Simulation summary

When BaTa2O6 in Pbam is calculated with r²SCAN, the V/N is 14 A^3/atom.
When olivine-type Mg2SiS4 is calculated with r²SCAN, the V/N is 20 A^3/atom.
We ran r²SCAN on Ni3In7 in Im-3m and found that its V/N is 19 A^3/atom.
When CaPtCd2 in Pnma is calculated with r²SCAN, the V/N is 22 A^3/atom.
When Ba11(CN2)2N6 in P42/mnm is calculated with r²SCAN, the V/N is 24 A^3/atom.
When HgSb2 in I4122 is calculated with r2SCAN+rVV10, the V/N is 32 A^3/atom.
When Mg14ZnVO16 in P4/mmm is calculated with r2SCAN+U, the V/N is 9 A^3/atom.
When CuCd2GaTe4 in I-42m is calculated with r²SCAN, the V/N is 31 A^3/atom.
We ran r2SCAN+rVV10 on Co4InAs3 in Imm2 and found that its V/N is 14 A^3/atom.
We ran r2SCAN+U on Bi17W3O34 in P1 and found that its V/N is 16 A^3/atom.
When Mn3GeC in Pm-3m is calculated with r²SCAN, the V/N is 11 A^3/atom. As measured, Mn3GeC (I4/mcm) has a volume of 11.68 Å³/atom (diffraction).
When CaSb4Te7 in P-3m1 is calculated with r2SCAN+rVV10, the V/N is 33 A^3/atom.
We ran r2SCAN+U on CuNbO3 in C2/m and found that its V/N is 14 A^3/atom. Measurements on it find a volume of 13.54 Å³/atom (diffraction).
We ran r2SCAN+rVV10 on Cd4BeTe5 in Imm2 and found that its V/N is 32 A^3/atom.
We ran r²SCAN on VAlB4 in Immm and found that its V/N is 8 A^3/atom.
We ran r²SCAN on Ti3N2 in R-3c and found that its V/N is 11 A^3/atom.
When NdBi3O4Cl4 in Pmm2 is calculated with r²SCAN, the V/N is 19 A^3/atom.
We ran r2SCAN+rVV10 on BaSnS2 in P21/c and found that its V/N is 29 A^3/atom. As measured, BaSnS2 (P21/c) has a volume of 28.57 Å³/atom (diffraction).
When orthorhombic LaYO3 in Pnma is calculated with r2SCANh, the V/N is 15 A^3/atom.
When MoSn2 in I4/mmm is calculated with r²SCAN, the V/N is 19 A^3/atom.
We ran r²SCAN on ordered W0.875Mo0.125 in Im-3m and found that its V/N is 16 A^3/atom.
When Ga4Te3 in Pnnm is calculated with r2SCAN+rVV10, the V/N is 26 A^3/atom.
When Fe3Co3Ga2B in P-62m is calculated with r²SCAN, the V/N is 11 A^3/atom.
We ran r²SCAN on In7Pb2 in P-31m and found that its V/N is 28 A^3/atom.
When RaGe4O9 in P321 is calculated with HSE06, the V/N is 14 A^3/atom.
When LaMn2Ni3 in P6/mmm is calculated with r²SCAN, the V/N is 16 A^3/atom.
When BiIn3S6 in P21/m is calculated with HSE06, the V/N is 28 A^3/atom.
When SrIn5O8 in F-43m is calculated with r²SCAN, the V/N is 15 A^3/atom.
We ran r2SCANh on MgCr2S4 in Fd-3m and found that its V/N is 19 A^3/atom.
We ran r²SCAN on Y5Al3 in P63/mcm and found that its V/N is 28 A^3/atom.
When monazite-type LaVO4 is calculated with r²SCAN, the V/N is 14 A^3/atom. Experimentally, LaVO4 (P21/c) has a volume of 13.91 Å³/atom (diffraction).
When Ni4GaGe3 in Pmc21 is calculated with r²SCAN, the V/N is 13 A^3/atom.